TlAlO3 (Pnma, orthorhombic) by hybrid DFT (HSE06) => theoretical band gap 2.06 eV
MgNiO2 (I41/amd, tetragonal) by Boltzmann equation in r2SCAN+U => share of the lattice thermal conductivity that is tunnelling between modes at 300 K by the Boltzmann equation in r2SCAN+U 1.29 %, mean width of the phonons, as a share of their frequency, at 300 K by the Boltzmann equation in r2SCAN+U 1.02 %
tetragonal SiS2 (I-42d, tetragonal), (111) surface by DFT (r2SCAN) => surface energy 0.70 J/m2
NaAuO2 (I41/amd, tetragonal) by DFT (r2SCAN) => density 8.54 g/cm³, energy above competing phases -145 meV/atom, cohesive energy 3.44 eV/atom
Sr2HgSn (Fm-3m, cubic), temperature: 600, bands: hse06, carriers: holes, doping: 19 by r2SCAN's bands fitted to HSE06's (without spin-orbit coupling) => band gap of the bands used, in HSE06 0.48 eV
FeSbO4 (Cmmm, orthorhombic) by r2SCAN+U => lowest optical vibration at Γ 134 cm⁻¹
HgCdSnS4 (Imma, orthorhombic) by hybrid DFT (HSE06) => theoretical least direct gap 0.90 eV
Al2TiO5 (Cc, monoclinic) by hybrid DFT (HSE06) => volume 9.3 Å³/atom
Pt2SeS (P-4m2, tetragonal) by DFT (r2SCAN) => lattice thermal conductivity in its best direction at 300 K by the Boltzmann equation in r2SCAN 51.63 W/(m K), rise in the lattice thermal conductivity in r2SCAN at 300 K with one isotope of each element 2.0 %
Mg6Si4C4O7 (P-3m1, trigonal) by DFT-PBEsol => energy of formation -1.85 eV/atom
SrCaO2 (P4/mmm) by DFT (r2SCAN) => volume 15.6 Å³/atom
HgZn2Te3 (Imm2, orthorhombic) by lattice dynamics at Γ (perturbation theory in HSE06, with r2SCAN's k-mesh correction) => lowest optical vibration at Γ 34 cm⁻¹, highest vibration at Γ, without the longitudinal shift 177 cm⁻¹
Na3Li2SbO5 (C2/m, monoclinic) by r2SCAN, averaged at 300 K, over all directions => mean hole mass 5.58 mₑ
NaAlSi6O(CN2)4N6 (P21, monoclinic), (101) surface by DFT (r2SCAN) => surface energy 1.27 J/m2
CsCr3O8 (Pnma, orthorhombic) by r2SCAN+U, with HSE06's ε∞ => static permittivity 7.7
Be2SnGeP4 (I-42m, tetragonal) by DFT (r2SCAN) => volume 18.7 Å³/atom
Mg2Ga (Pnma), (101) surface by DFT (r2SCAN) => work function 3.68 eV
CrZrSbO6 (P-31c) by r2SCAN+U => net moment 0.00 μB/atom
RuI3 (Pmmn), (031) surface by r2SCAN+rVV10 => surface energy 0.17 J/m2
LiTiZn2 (Fm-3m) by DFT-PBEsol => bulk modulus 84 GPa
Bi2O3 (Pnma, orthorhombic) by r2SCAN+rVV10 => volume 17.4 Å³/atom; vs experiment: Bi2O3 (P-421c): volume 16.91 Å³/atom (diffraction)
NaSr2LuSi2O8 (P21/c, monoclinic) by DFT (r2SCAN) => shear modulus 52.7 GPa, Young's modulus 133 GPa
GaSbSe (Pnma), wavelength: 980, thickness: 1000, diameter: 20, bias: 1, gap: HSE06, bands: hse06 by a photodiode's simulation (drift-diffusion, with HSE06's gap and carriers and r2SCAN+rVV10's spectrum) (remark: for evenly absorbed light, since the calculation absorbs none) => photodiode bandwidth 16.84 GHz, saturation current density 2288.1 A/cm²
FeGeO3(OH) (Pm, monoclinic) by r2SCAN+U => volume 8.8 Å³/atom
PtSi2 (Fm-3m, cubic) by DFT (r2SCAN) => theoretical band gap 0.00 eV
YTi3O6 (Ia-3, cubic), j: 0.1, double counting: following, bands: r2scan, kelvin: 600, wavelength: 633 by r2SCAN+DMFT at 600 K with J = 0.1 eV and no U on the anions (remark: as a metal, which may be false) => paramagnet's gap in DMFT's optics 0.0 eV, reflectance at 633 nm by DMFT 9 %, absorption coefficient at 633 nm by DMFT 10.4 per μm, weight of the conductivity under 0.5 eV by DMFT, as a share of the bands' 43 %, solar absorptance of a metal's flat surface by DMFT 82 %, daylight transmittance of a metal's 10 nm film by DMFT 85 %
tolovkite (IrSbS) (P213, cubic) by DD-r2SCANH with spin-orbit coupling => theoretical band gap 1.94 eV
ZrNb10N (P4/nmm, tetragonal) by DFT (r2SCAN) => shear modulus 34 GPa, Young's modulus 96 GPa
Ti(NO3)4 (P21/c, monoclinic) by r2SCAN+rVV10 => bulk modulus 13 GPa
NdLuSc2O6 (P21/m, monoclinic) by DD-RSH-CAM (remark: 4f levels left out) => theoretical excess of the least direct gap over the band gap by DD-RSH-CAM 0.06 eV
Ti3VRu (R3m, rhombohedral) by DFT (r2SCAN) => spin polarisation of the current, negative for the minority spin 0.00 %, lowest plasma frequency of any direction 2.08 eV, highest plasma frequency of any direction 2.80 eV, resistivity times mean free path 19.9 10⁻¹⁶ Ω m², resistivity times mean free path, along the best axis 17.3 10⁻¹⁶ Ω m², resistivity times mean free path, along the worst axis 28.5 10⁻¹⁶ Ω m²
WO3 (P6, hexagonal), (10-10) surface by DFT (r2SCAN) => ionization energy 8.13 eV